{"formula": "HoNi10Si2", "sg": "P4/nmm", "xc": "r2SCAN", "atomic volume [A^3/atom]": 12, "measured": "volume 11.98 Å³/atom (diffraction)"}